{"compound": "TiSnSi8C10", "space_group": "R3m, no. 160", "method": "GFN1-xTB (tight binding)", "mean atomic volume [Å³/atom]": 11.5}
{"compound": "PtPdSi2", "space_group": "P21/m", "method": "DFT-LDA", "mean atomic volume [Å³/atom]": 14.6}
{"compound": "ScAgS2", "space_group": "R3m, no. 160", "method": "PET-OMAD-S (machine-learned potential)", "mean atomic volume [Å³/atom]": 20.0}
{"compound": "MgCdHgTe3", "space_group": "C222, no. 21", "method": "PBE+D3", "mean atomic volume [Å³/atom]": 34.0}
{"compound": "magnesium metagermanate ilmenite", "method": "GGA-PBEsol", "mean atomic volume [Å³/atom]": 9.8, "experimental value": "volume 9.67 Å³/atom (diffraction)"}
{"compound": "CdInGaO4", "space_group": "Imma, no. 74", "method": "SevenNet-0 (machine-learned potential)", "mean atomic volume [Å³/atom]": 13.2}
{"compound": "TiMoSi2", "space_group": "P-6m2, no. 187", "method": "GGA-PBEsol", "mean atomic volume [Å³/atom]": 14.6}
{"compound": "ordered CdTe0.25Se0.75", "space_group": "P6_3mc, no. 186", "method": "PET-OMat-S (machine-learned potential)", "mean atomic volume [Å³/atom]": 31.4}
{"compound": "ordered Si0.625Ge0.375", "space_group": "P1, no. 1", "method": "GGA-PBE", "mean atomic volume [Å³/atom]": 19.6}
{"compound": "PbGe3STe2Se", "space_group": "Pm, no. 6", "method": "rev-vdW-DF2", "mean atomic volume [Å³/atom]": 26.5}
{"compound": "Sr2H3NO6", "space_group": "P-62m, no. 189", "method": "GGA-PBEsol", "mean atomic volume [Å³/atom]": 11.0, "experimental value": "volume 11.20 Å³/atom (293 K, diffraction)"}
{"compound": "Sn2GeSi3N8", "space_group": "Pm, no. 6", "method": "PET-OMAD-S (machine-learned potential)", "mean atomic volume [Å³/atom]": 12.6}